Calculated properties

- InSc2LaN4 in I4/mmm, no. 139: evGW@r2SCAN computed direct gap Eg,dir 1.218 eV
- Y2TiAlC in P4/mmm: HSE06 (remark: doubtful: it includes the strain energy of another functional's geometry) E_f -0.49 eV per atom
- V2NbHfC4 in P2/m, no. 10: optB88-vdW (remark: doubtful: it includes the strain energy of another functional's geometry) E_f -0.69 eV per atom
- Li3NbO4 (trilithium niobate) in I4/mmm, no. 139: PBEsol volume 8.9 Å³ per atom [experiment: Li3NbO4 (C2/m): volume = 9.39 Å³/atom (20 K, diffraction)]
- rhombohedral perovskite potassium metaniobate: LDA direction-averaged optical dielectric constant 5.333, direction-averaged n(0) 2.309, birefringence (ne − no) -0.106 [experiment: KNbO3 (Amm2): electronic permittivity = 4.69, refractive index = 2.33 (at 633 nm); KNbO3 (orthorhombic, Amm2): size of the birefringence = 0.1323 (single crystal, at 1064 nm)]
- ordered TaAs1.25P0.75 in P1, no. 1: r2SCAN computed band gap 0.00 eV
- Ti4Fe in I4/m, at 6 GPa: PBEsol average DOS within approximately ±0.2 eV of the Fermi level 1.238 states/eV per atom
- Hf3PtSe6Te2 in P2/m: r2SCAN+D3(BJ) volume 26.0 Å³ per atom
- Pd5TiSb in P4/mmm, no. 123: PET-OMat-S (machine-learned potential) lowest q = 0 optical phonon frequency ν_opt (minus sign if imaginary) 99.84 cm-1
- Pt2ScYMg in I-4m2, no. 119, +0.5% biaxial strain in the (001) plane: PBEsol (remark: without LO-TO splitting) highest optical phonon frequency at Γ 343 cm-1
- In2PSb in Pmc21: HSE06 computed direct gap Eg,dir 0.476 eV
- NaYIn2Cl6 in R3: DD-PBE0 computed direct gap Eg,dir 5.658 eV
- In3Ga4P4As3 in R3m: B3LYP computed band gap 1.15 eV
- InSn in P21/m: PBEsol volume 26.1 Å³ per atom
- CoTiCrSi in F-43m, no. 216: SevenNet-0 (machine-learned potential) lowest q = 0 optical phonon frequency ν_opt (minus sign if imaginary) 128.7 cm-1
- IrY in P6_3/mmc, no. 194: HISS (remark: doubtful: it relaxed to a cell whose proportions differ from the given one's by over 8%) volume 22.3 Å³ per atom [experiment: IrY (Pm-3m): volume = 19.65 Å³/atom (diffraction)]